{"compound": "InGa5As6", "space_group": "P3m1", "system": "-2% uniaxial strain along [0001]", "method": "MACE-MPA-0+D3(BJ) (machine-learned potential)", "volume [Å³ per atom]": 23.6}
{"compound": "FeGe₂V₂O₈", "space_group": "P2₁/c", "method": "PBE+U", "lattice constant a [Å]": 5.916, "lattice constant b [Å]": 5.050, "lattice constant c [Å]": 10.51, "β of the conventional cell [°]": 92.60}
{"compound": "MgTe", "space_group": "P6₃mc", "experiment": "MgTe (F-43m): band gap 3.6 eV", "method": "revPBE+D3", "computed smallest direct gap [eV]": 2.642}
{"compound": "Hf3FeSi3", "space_group": "Pnma", "method": "DFT (PBE)", "net magnetic moment [μB per atom]": 0.00}
{"compound": "ordered In₀.₅Al₀.₅P₀.₅Sb₀.₅", "space_group": "P4̄m2", "method": "MACE-MPA-0 (machine-learned potential)", "formation energy [eV per atom]": -0.22}
{"compound": "GdOBr", "space_group": "P4/nmm", "system": "-1% (001) biaxial strain", "method": "SevenNet-l3i5+D3(BJ) (machine-learned potential)", "energy relative to the unstrained cell [meV/atom]": 1.272, "mean in-plane stress, positive in tension [GPa]": -1.050}
{"compound": "1T-Li₂MnO₂", "method": "HSE03", "computed band gap [eV]": 3.64}
{"compound": "ZnI₂O₆", "space_group": "P2₁", "system": "-0.75% (001) biaxial strain", "method": "AM05", "remark": "doubtful: it relaxed to a cell whose proportions differ from the given one's by over 8%", "computed smallest direct gap [eV]": 2.128}
{"compound": "ordered In₀.₅Al₀.₅N", "space_group": "P3m1", "method": "DFT-LDA", "transverse speed of sound in a polycrystal [km/s]": 3.779, "elastic Debye temperature [K]": 538.8}
{"compound": "PdPtSe₂", "space_group": "P3̄m1", "method": "DFT (PBEsol)", "elastic Debye temperature [K]": 124.8}
{"compound": "LaBiAl₂O₆", "space_group": "I4̄2m", "method": "SevenNet-0 (machine-learned potential)", "volume [Å³ per atom]": 11.0}
{"compound": "HfMoN₂", "space_group": "P6̄m2", "system": "-1.5% (0001) biaxial strain", "method": "DFT (PBE)", "remark": "without LO-TO splitting", "highest zone-center phonon frequency [cm⁻¹]": 635}
{"compound": "In3Al5N8", "space_group": "P3m1", "method": "PET-MAD-S 1.6 (machine-learned potential)", "volume [Å³ per atom]": 12.3}
{"compound": "AgSb3", "space_group": "Pm-3m", "system": "on the lattice of AgBi3", "method": "DFT (r2SCAN)", "remark": "doubtful", "mean Fermi velocity [10⁵ m/s]": 5.989}
{"compound": "ordered KTa₀.₅Nb₀.₅O₃", "space_group": "P4mm", "system": "-1% (001) biaxial strain", "experiment": "unstrained KTa0.5Nb0.5O3 (alloy): band gap 3.6 eV", "method": "HSE06@PBE", "computed band gap [eV]": 3.54}
{"compound": "ordered In₀.₂₅Ga₀.₂₅Al₀.₅N", "space_group": "Cm", "system": "+2% (001) biaxial strain", "method": "DFT (PBE)", "hole mass (harmonic mean over directions) [m_e]": 0.511, "energy relative to the unstrained cell [meV/atom]": 8.952, "mean in-plane stress, positive in tension [GPa]": 5.691}
{"compound": "sodalite-type Ca₄Al₆O₁₂S", "space_group": "I4̄3m", "method": "DFT (PBE)", "Poisson's ratio (Hill average)": 0.345, "longitudinal speed of sound in a polycrystal [km/s]": 7.344, "transverse speed of sound in a polycrystal [km/s]": 3.575, "elastic Debye temperature [K]": 471.1}
{"compound": "ordered ZnS₀.₇₅Se₀.₂₅", "space_group": "P3m1", "method": "Stillinger-Weber (force field)", "lowest optical phonon at the zone centre (negative if imaginary) [cm⁻¹]": 59.22}
{"compound": "rutile MgF₂", "experiment": "density 3.2 g/cm³ (polycrystal, hot-pressed), a = 4.62 Å (tP6)", "method": "DFT (PBEsol)", "density [g/cm³]": 3.166, "mean distance to the nearest neighbour [Å]": 1.984, "lattice constant a [Å]": 4.625, "lattice constant c [Å]": 3.055, "shortest distance from Mg to another atom [Å]": 1.984}
{"compound": "SnSi₂C₃", "space_group": "P3m1", "method": "vdW-DF2", "remark": "doubtful: it includes the strain energy of another functional's geometry", "formation energy [eV per atom]": 0.63}
{"compound": "ordered Hg₀.₂₅Zn₀.₇₅Se", "space_group": "P3m1", "method": "Stillinger-Weber (force field)", "remark": "without LO-TO splitting", "highest zone-center phonon frequency [cm⁻¹]": 329}
{"compound": "Sr₂AgGaO₄", "space_group": "P4/mmm", "method": "AM05", "formation energy [eV per atom]": -2.04}
{"compound": "2H-AlP", "system": "[112̄0] axis strained uniaxially by +3%", "experiment": "unstrained AlP (F-43m): smallest direct gap 3.62 eV", "method": "LDA (VWN)", "computed smallest direct gap [eV]": 1.959}
{"compound": "ordered Hf₀.₅Zr₀.₅O₂", "space_group": "I4₁/a", "system": "[001] axis strained uniaxially by +2.4%", "method": "HSE06@PBE", "computed band gap [eV]": 6.37}